formula & symmetry & system & expt. & method & remark & result \\
\hline
Ba8IrAu2 & #12 & - & - & r2SCAN+rVV10 & - & magnetization M 0.01 μB per atom \\
Pd8PtTe2 & #12 & - & - & r²SCAN & - & main component V_zz of the EFG tensor at Pt 6.44 ×10²¹ V/m²; asymmetry parameter of the electric field gradient at Pt 0.34 \\
Ba2Cu3AuSb4 & P-4m2 & 197Au Mössbauer spectrum & - & r²SCAN & - & Au quadrupole splitting -0.24 mm/s; main component V_zz of the EFG tensor at Au -2.31 ×10²¹ V/m²; asymmetry parameter of the electric field gradient at Au 0.00 \\
K4Tl3AuO8 & #12 & Au-197 Mossbauer data & - & r²SCAN & - & Au quadrupole splitting -0.90 mm/s; main component V_zz of the EFG tensor at Au -7.75 ×10²¹ V/m²; asymmetry parameter of the electric field gradient at Au 0.75 \\
Ti2IrZn & #123 & - & - & r²SCAN & - & Ir quadrupolar coupling magnitude 315 MHz; highest ν_NQR(Ir) 157 MHz \\
Rb2MgPaS4 & #10 & - & - & r2SCAN+rVV10 & - & calculated minimum direct band gap 0.59 eV \\
Fe7C3 & #186 & - & - & r2SCAN+SOC & - & magnetocrystalline anisotropy constant 0.051 MJ/m³; magnetocrystalline anisotropy (MCA) 0.0042 meV per magnetic atom \\
Ag2WO4 & #34 & on the r2SCAN structure & optical gap 3.22 eV (at an unstated temperature, on a commercial sample) & G0W0@r2SCAN & - & calculated bandgap energy 3.26 eV \\
Ba5In4Te4S7 & #44 & mobile electrons & - & r2SCAN+SOC & - & (S²σ/τ)_max at T = 300 K subject to abs(S) ≥ 100 μV/K 2.3 ×10¹⁰ W/(m K² s); (S²σ/τ)_max at T = 600 K subject to abs(S) ≥ 100 μV/K 11 ×10¹⁰ W/(m K² s) \\
PdAuBi & #107 & - & - & r²SCAN & - & main component V_zz of the EFG tensor at Au -9.40 ×10²¹ V/m²; asymmetry parameter of the electric field gradient at Au 0.00 \\
Cu2MoTe4 & I-42m & electrons & - & HSE06+SOC & - & 600 K Seebeck coefficient when doped to 1e+18 carriers per cubic centimeter -654 μV K⁻¹; 600 K Seebeck coefficient when doped to 1e+19 carriers per cubic centimeter -494 μV K⁻¹; 600 K Seebeck coefficient when doped to 1e+20 carriers per cubic centimeter -304 μV K⁻¹; 600 K Seebeck coefficient when doped to 1e+21 carriers per cubic centimeter -151 μV K⁻¹ \\
SrAg2SnSe2S2 & #5 & - & - & r2SCAN+rVV10 & - & Ag root mean square displacement (1D RMSD) at 298 K 0.164 Å; Sr root mean square displacement (1D RMSD) at 298 K 0.139 Å; Sn root mean square displacement (1D RMSD) at 298 K 0.108 Å; Se root mean square displacement (1D RMSD) at 298 K 0.121 Å; S root mean square displacement (1D RMSD) at 298 K 0.126 Å \\
SrBe3O4 & #190 & hole-type charge carriers & - & r2SCAN+SOC & - & (PF/τ)_max (900 K) 44 ×10¹⁰ W/(m K² s) \\
Ca2CoRh2Ir2B4 & Fmmm & - & - & r²SCAN & - & Ir quadrupolar coupling magnitude 627 MHz; highest ν_NQR(Ir) 322 MHz \\
MnPd5Au2 & Pbam & - & - & r²SCAN & - & Au quadrupolar coupling magnitude 56.5 MHz; highest ν_NQR(Au) 28.5 MHz \\
BaSrAl & #63 & - & - & r²SCAN & - & Sr quadrupolar coupling magnitude 16.5 MHz; highest ν_NQR(Sr) 2.75 MHz; main component V_zz of the EFG tensor at Al -1.47 ×10²¹ V/m²; asymmetry parameter of the electric field gradient at Al 0.14; Al quadrupolar coupling magnitude 5.20 MHz; highest ν_NQR(Al) 1.55 MHz \\
R-3m B(10-11) on Pnma Ca2Ge(100) & - & - & - & r2SCAN+rVV10 & - & interfacial dipole 2.50 eV \\
Cd2SeTe(001) covered by V5Si3 & - & - & - & r2SCAN with HSE06 band edges & this method failed its lab check & Schottky barrier height for electrons 0.03 eV; Schottky barrier height for holes 1.07 eV \\
Ba3SiO & #12 & - & - & r2SCAN+rVV10 & - & DOS(E_F) 0.23 per eV per atom; bare Sommerfeld coefficient 2.70 mJ/(mol K²) \\
Rh4AuIn5 & #123 & Au-197 Mossbauer data & - & r²SCAN & - & Au quadrupole splitting 0.72 mm/s; main component V_zz of the EFG tensor at Au 6.78 ×10²¹ V/m²; asymmetry parameter of the electric field gradient at Au 0.00 \\
NaCdAs & #62 & Mn_Cd defect, in the growth that favours it most & - & r2SCAN with HSE06 band edges & - & formation energy for E_F in the middle of the band gap 0.34 eV \\
BaBiF6 & #132 & - & - & HSE06 & - & calculated minimum direct band gap 1.53 eV; bandgap calculated with spin–orbit coupling (SOC) 1.53 eV \\
cubic Ca3SnO(100) grown on SiO2(001) [I-42d] & - & - & - & r2SCAN+rVV10 & - & work of separation 1.53 J m⁻²; interfacial dipole -0.92 eV \\
ZnO & #156 & mobile electrons & - & HSE06+SOC & - & 600 K Seebeck coefficient when doped to 1e+18 carriers per cubic centimeter -405 μV K⁻¹ \\
NdSF & P4/nmm & P on S's site, in the growth that favours it most & - & r2SCAN with HSE06 band edges & - & ΔE_f(q = +2) with the Fermi energy at the VBM -0.33 eV \\
Ba3ReN4 & #31 & - & - & HSE06 & - & calculated bandgap energy 0.45 eV \\
monazite-type LaVO4 & - & antisite vanadium on the La sublattice & - & r2SCAN with HSE06 band edges & - & trap level E_t − E_v (3+/2+) 0.45 eV; trap depth E_c − E_t (3+/2+) 4.70 eV; trap level E_t − E_v (2+/+) 2.55 eV; trap depth E_c − E_t (2+/+) 2.60 eV; trap level E_t − E_v (+/0) 2.59 eV; donor ionization energy (+/0) 2.56 eV \\
C7H11MnN2O4P & P21 & - & - & r2SCAN+SOC & - & magnetocrystalline anisotropy constant 0.024 MJ/m³; magnetocrystalline anisotropy (MCA) 0.036 meV per magnetic atom \\
WAl5 & #182 & hole-type charge carriers & - & r2SCAN+SOC & The undoped crystal's own electrons and holes change the coefficient by 10 μV/K or more up to 10²¹ per cm³ at 300 K, up to 10²¹ at 600 K and up to 10²¹ at 900 K, and the second set's often at heavier doping and lower temperature too. Those values, of which some even have their sign reversed, hang on the overlap, and on giving electrons and holes the same relaxation time. HSE06 gives these bands no gap & 300 K Seebeck coefficient when doped to 1e+21 carriers per cubic centimeter -2 μV K⁻¹ \\
Ca3CoFeO6 & #167 & - & - & r2SCAN+U & - & ΔE_f -2.51 eV atom⁻¹ \\
Zr0.75Cr0.25O2 & P21/c & random alloy & - & r²SCAN & - & mixing energy 45.4 meV atom⁻¹; solid-solution interaction parameter W 0.727 eV per shared site; net magnetic spin moment μ_spin 0.00 μB per atom; unit-cell volume increase over the Vegard value 1.8 % \\
Ba6AuN3 & #11 & - & - & r2SCAN+rVV10 & - & main component V_zz of the EFG tensor at Au 15.8 ×10²¹ V/m²; asymmetry parameter of the electric field gradient at Au 0.21; Au quadrupolar coupling magnitude 209 MHz; highest ν_NQR(Au) 105 MHz \\